formula & space group & system & functional & remark & result & experiment \\
\hline
RbLiBr₂ & #71 & +1.5% [100] uniaxial strain & r2SCAN meta-GGA & - & cell parameter a 4.368 Å; lattice parameter b 7.512 Å; lattice parameter c 15.48 Å; crystal density 3.297 g/cm³; nearest-neighbor distance averaged over all atoms 2.762 Å; shortest Br–neighbor distance in the first coordination shell 2.502 Å & - \\
LaGeAl₃ & #107 & - & DFT (PBEsol) & - & elastic stiffness constant C33 125.8 GPa; elastic stiffness constant C44 18.91 GPa; orientationally averaged unscreened plasma frequency 4.630 eV; free-carrier plasma energy in the ab plane 4.259 eV; unscreened plasma frequency along c 5.295 eV; (ρλ)_avg over directions 16.38 10⁻¹⁶ Ω m² & - \\
Hf₂ZrRh & #123 & uniaxial ε_[110] = +1.6%, ε⊥ = 0 & HSE06 hybrid DFT & - & computed VBM–CBM gap 0.0 eV & - \\
CaSi2 & P4332 & - & PET-OMAD-S (machine-learned potential) & without LO-TO splitting & ω_max(Γ) 466 cm^-1 & CaSi2 (layered Zintl phase, R-3m): highest zone-centre phonon 415 cm⁻¹ (powder, Raman spectroscopy) \\